| formula | space group | case | experiment | functional | remark | result |
|---|---|---|---|---|---|---|
| Ti5TaBi2 | P4/mmm | face: (0 0 1) | - | r2SCAN | - | average surface energy γ_avg of the Wulff particle 1.14 J m⁻²; fraction of the Wulff shape covered by the predominant {hkl} family 45 %; ECS flatness 1.21; crystal elongation from the Wulff construction 1; formation energy of a 5 nm nanoparticle 0.063 eV/atom; proportion of the equilibrium crystal habit covered by {001} faces 33 % |
| LiP3H2 | Pna2_1 | - | - | derived from HSE06, and from the study of doping limits (r2SCAN, against HSE06's band edges) | - | energy difference between the n-type and p-type doping limits 1.52 eV |
| (22-3)-oriented Ti2RuIr2GeSi surface | Cc | - | - | r2SCAN | may be polar | specific surface energy 2.16 J m⁻² |
| CaTi2O4 | Cmcm | - | - | HSE06 | - | formation energy per atom -3.14 eV/atom |
| Zn2FeAl3O8 | R-3m | - | - | r2SCAN+U | - | formation energy per atom -2.65 eV/atom |
| (001)-oriented LiRhAl2 surface | Cmme | - | - | r2SCAN | - | specific surface energy 1.18 J m⁻² |
| InHf2GeTe2 | P-4m2 | - | - | r2SCAN+rVV10 | - | ρ_calc 9.96 g/cm3; energy above the convex hull of competing phases 78 meV/atom; cohesive energy 4.84 eV/atom; N(EF) 0.17 per eV per atom |
| NiIrAsSe3 | Pc | - | - | r2SCAN | - | formation energy per atom -0.42 eV/atom |
| TlYSe2 | Fd-3m | - | - | HSE06+D3 | - | V/N 27.5 Å³ per atom |
| 3R-NbS2 | R3m | - | - | vdW-DF3-opt2 | - | energy cost of exfoliation per unit area (ΔE_exf) 26.2 meV/Å² |
| Tl2WO4 | Fddd | - | - | HSE06 | - | calculated min. direct gap 3.83 eV |
| C4H | P-3m1 | - | - | r2SCAN+rVV10 | - | formation energy per atom 0.00 eV/atom |
| Ba2BiAlO6 | Fm-3m | - | - | r2SCAN | - | magnetic moment per atom 0.00 μB/atom |
| Ba6Sc2HfNbO12Br2 | P4mm | - | - | r2SCAN+rVV10 | - | formation energy per atom -3.33 eV/atom |
| Pd6AsS | Pmc2_1 | - | - | HSEsol | - | ρ_calc 10.24 g/cm3; energy above the convex hull of competing phases 47 meV/atom |
| (0001)-oriented Sc5Zr2Ta3Os10 surface | R3m | - | - | r2SCAN | - | specific surface energy 2.74 J m⁻² |
| Ni2GaBi | P4/nmm | - | - | r2SCAN | - | calculated energy band gap 0.00 eV |
| (001)-oriented Ta3Ir4Al2Sb3 surface | P4/mmm | - | - | r2SCAN+rVV10 | - | specific surface energy 0.72 J m⁻² |
| Cu2WO4 | I4_1/amd | - | - | r2SCAN+U | - | formation energy per atom -1.31 eV/atom |
| (001)-oriented Ca2Cu2Ga surface | Immm | - | - | r2SCAN | - | specific surface energy 0.75 J m⁻² |
| ordered TiGe1.5Si0.5 | Pmma | - | - | r2SCAN | - | shear modulus of elasticity 88 GPa; Young's modulus E 211 GPa |
| NaSr4Ir12B12 | F222 | - | - | r2SCAN | - | formation energy per atom -0.58 eV/atom |
| SrRhGe3 | Cmmm | - | - | r2SCAN | - | shear modulus of elasticity 40 GPa; Young's modulus E 103 GPa |
| Ni5GeB2 | I4/mcm | - | - | r2SCAN | - | formation energy per atom -0.25 eV/atom |
| (001)-oriented Ba2Ru2Cu4As3P2 surface | I4/mmm | - | - | r2SCAN | - | specific surface energy 0.71 J m⁻² |
| (110)-oriented HfAu surface | Cmcm | - | - | r2SCAN | - | E_vac − EF 3.10 eV |
| ZrW2O8 | P-1 | - | ZrW2O8 (P213): band gap 4.0 eV | HSE06 | - | calculated energy band gap 2.55 eV |
| Ho2MgGeO6 | Pca2_1 | - | - | HSE06 | - | ε_inf 3.49; lowest optical phonon frequency ω_opt(Γ) 77 cm-1; ω_max(Γ) with LO–TO splitting 759 cm-1 |
| KSc3O4 | R-3m | - | - | r2SCAN | - | bulk modulus B 138 GPa |
| MnSn3O8 | P2/c | - | - | r2SCAN+rVV10 | - | shear modulus of elasticity 101 GPa; Young's modulus E 262 GPa |
| NaLi5Cu4Be5Sn4SiS20 | I-4 | - | - | r2SCANh | - | formation energy per atom -0.93 eV/atom |
| (331)-oriented W3Os2SiC surface | Fd-3m | - | - | PBEsol | - | specific surface energy 3.05 J m⁻² |